Q: What does PW91 give for Pt6GaBi (P4/mmm)?
A: The calculated band gap Eg is 0.0 eV.

Task: estimate the HSE06 result for orthorhombic InPbI₃ (Cmcm, #63).
Answer: calculated band gap Eg 2.3 eV

Q: What does PBEsol give for trigonal ordered Sc₀.₂₅Ga₀.₂₅Al₀.₅N (P3m1, #156) (-0.75% biaxial strain in the (0001) plane)?
A: The calculated band gap Eg is 2.8 eV.

Task: estimate the vdW-DF-cx result for trigonal ZrWMo₄N₆ (P3m1, #156) (+2.4% uniaxial strain along [1-100]).
Answer: calculated band gap Eg 0.0 eV

Task: estimate the HSE06@PBE result for a sheet of AlBN2.
Answer: calculated band gap Eg 4.6 eV

Q: What does HSE06@PBE give for Al3PAs2 (P3m1) (+1.5% biaxial strain in the (0001) plane, other dimensions held)?
A: The calculated band gap Eg is 2.1 eV.

When AlP (F-43m) is measured, the band gap is 2.45 eV (300 K, indirect).
Q: What does GW (G0W0@PBEsol) give for zinc-blende AlP (F4̄3m, #216)?
A: The calculated band gap Eg is 2.3 eV.

Q: What does HSE06 give for Cd2Sn2SSe3 (R3m) (+2% biaxial strain in the (10-10) plane)?
A: The calculated band gap Eg is 0.3 eV.

Task: estimate the PBE0 result for diamond-cubic Ge.
Answer: calculated band gap Eg 0.7 eV

Task: estimate the PBEsol+D3 result for tetragonal Ba₂LiSbO₄ (P4/mmm, #123).
Answer: calculated band gap Eg 0.0 eV

Q: What does RPBE give for InAuPdBi (F-43m)?
A: The calculated band gap Eg is 0.0 eV.

Task: estimate the PBEsol result for orthorhombic GeSi₂O₆ (C222, #21) (-1% biaxial strain in the (100) plane).
Answer: calculated band gap Eg 4.6 eV

Task: estimate the HSE06@PBE result for trigonal HfSSe (P3m1, #156).
Answer: calculated band gap Eg 1.3 eV

Task: estimate the WC result for monoclinic Mo₂SbS₂ (P2₁/m, #11) (-1% biaxial strain in the (001) plane).
Answer: calculated band gap Eg 0.0 eV

Task: estimate the PBE result for a nanosheet of SnS₂ (-0.8% uniaxial strain along a shortest lattice vector).
Answer: calculated band gap Eg 1.5 eV

Task: estimate the rSCAN result for cubic Mg₂CuGe (F4̄3m, #216).
Answer: calculated band gap Eg 0.0 eV

Task: estimate the HSE03 result for tetragonal ordered SrZr₀.₅Ti₀.₅O₃ (P4/mmm, #123) (at 2 GPa).
Answer: calculated band gap Eg 3.1 eV

Q: What does PBE0 give for monoclinic ZrSi₂N₄ (Pm, #6) (+2% uniaxial strain along [100], other dimensions held)?
A: The calculated band gap Eg is 3.9 eV.

Task: estimate the PBE0 result for tetragonal LaTeCl (P4/nmm, #129) (-1.2% uniaxial strain along [110]).
Answer: calculated band gap Eg 1.8 eV

Q: What does PBEsol give for a nanosheet of Sb₂Te₂Se?
A: The calculated band gap Eg is 0.8 eV.

Task: estimate the PBEsol result for W3MoO12 (Pmm2) (+3% uniaxial strain along [010], other dimensions held).
Answer: calculated band gap Eg 0.3 eV

Task: estimate the PBE result for CdZnS2 (P3m1).
Answer: calculated band gap Eg 1.3 eV

Q: What does HSE06 give for monoclinic Bi₂RuFeO₆ (C2/m, #12) (at 3 GPa)?
A: The calculated band gap Eg is 0.0 eV.

Task: estimate the WC result for hexagonal ordered In₀.₅Ga₀.₅Se (P6̄m2, #187).
Answer: calculated band gap Eg 0.3 eV

Q: What does HSE03 give for SrCaTi2O6 (Cmmm) (-1% biaxial strain in the (001) plane)?
A: The calculated band gap Eg is 3.1 eV.

Experimentally, CdF2 (Fm-3m) has a band gap of 8.0 eV (approximate value).
Q: What does LDA give for orthorhombic CdF₂ (Pnma, #62)?
A: The calculated band gap Eg is 2.5 eV.

Task: estimate the PBE0@PBE result for rhombohedral BiSbSTe₂ (R3m, #160).
Answer: calculated band gap Eg 1.3 eV

As measured, Mg0.5Zn0.5O (alloy) has a band gap of 4.5 eV (film, metastable solid solution).
Task: estimate the GLLB-SC result for monoclinic ordered Mg₀.₅Zn₀.₅O (Pm, #6) (+1% biaxial strain in the (010) plane).
Answer: calculated band gap Eg 3.8 eV

Task: estimate the PBEsol result for monoclinic Ir₃PdGeSi₃ (Pm, #6).
Answer: calculated band gap Eg 0.0 eV

Q: What does GW (G0W0@LDA) give for Al3P2As (P3m1) (+1.5% biaxial strain in the (10-10) plane)?
A: The calculated band gap Eg is 1.7 eV.

When InBO3 (R-3c) is measured, the band gap is 5.4 eV (powder).
Task: estimate the HSEsol result for calcite-type InBO₃ (R3̄c, #167).
Answer: calculated band gap Eg 4.2 eV

Q: What does HSE06@PBE give for orthorhombic ordered Sn₀.₂₅Si₀.₇₅C (Amm2, #38) (-0.8% uniaxial strain along [100])?
A: The calculated band gap Eg is 1.6 eV.